Calculated properties

We ran DFT-PBEsol on ZrSiC₂ (space group No. 186) (+2.4% biaxial strain parallel to (0001)) and found that its volume is 13.6 Å³ per atom.
We ran LAK on tungsten phosphide (WP) (space group No. 109) and found that its density of states within about 0.2 eV of the Fermi level is 0.500 states/eV per atom and its mean Fermi velocity is 4.956 10⁵ m/s.
Experiment gives unstrained TiO2 (anatase, I41/amd) an electron mass of 1 m_e (smallest effective mass, slightly oxygen-deficient). We ran WC on titania (TiO₂) (space group No. 152) (ε_[0001] = -1%, uniaxial) (remark: doubtful: the cells may differ in a second way, such as a distortion that only some of them made, so their differences needn't come from the stated change) and found that its mean electron effective mass is 1.50 electron masses.
When HfZrV2O8 (space group P422) is calculated with DFT-PBEsol, the volume is 10.2 Å³ per atom.
When Si0.5Ge0.5 (diamond-type random alloy, Fd-3m) is measured, the highest zone-centre phonon is 490 cm⁻¹ (film, 300 K, Raman scattering). We ran Tersoff (force field) on zinc-blende SiGe (space group F-43m) (at 2 GPa) (remark: without LO-TO splitting) and found that its highest zone-center phonon frequency is 460 cm⁻¹.
When Ca₄P₂O (space group No. 139) is calculated with DFT-PBEsol, the volume is 21.1 Å³ per atom.
We ran PET-OMat-S+D3(BJ) (machine-learned potential) on NaFeN (space group P63mc) (-0.5% biaxial strain in the (10-10) plane) and found that its energy relative to the unstrained cell is 0.153 meV/atom and its mean in-plane stress, positive in tension is -0.505 GPa.
Experiment gives NbN (Fm-3m) at ambient pressure a volume of 10.52 Å³/atom (diffraction). We ran DFT-r2SCAN on rock-salt niobium mononitride (P = 4.5 GPa) and found that its volume is 10.9 Å³ per atom.
When GeSi2C2 (space group R3m) is calculated with GFN1-xTB (tight binding), the density of states within about 0.2 eV of the Fermi level is 0.139 states/eV per atom.
When Sc₂O₂Se (space group No. 139) is calculated with DFT-PBE (remark: without LO-TO splitting), the highest zone-center phonon frequency is 583 cm⁻¹.
We ran DFT-PBE on CsGeI₂Br (space group No. 47) (P = 2 GPa) and found that its calculated band gap is 1.40 eV.
When Mn3PtTe4 (space group C2/m) (spins alternating (010) planes) is calculated with DFT (LDA), the volume is 20.1 Å³ per atom.
When ZrSSe (space group No. 12) (ε_[010] = +0.75%, uniaxial) is calculated with PET-OMat-S+D3(BJ) (machine-learned potential) (remark: without LO-TO splitting), the highest zone-center phonon frequency is 313 cm⁻¹.
When Al₄Te₂SeS (space group No. 157) is calculated with PBE+D3(BJ), the mean electron effective mass is 0.54 electron masses.
When MgZn₇O₈ (space group No. 6) is calculated with PBE0@PBE, the calculated smallest direct gap is 3.475 eV.
When RbLaSn₂O₆ (space group No. 123) (+0.75% biaxial strain parallel to (100)) is calculated with MACE-MPA-0 (machine-learned potential), the volume is 14.1 Å³ per atom.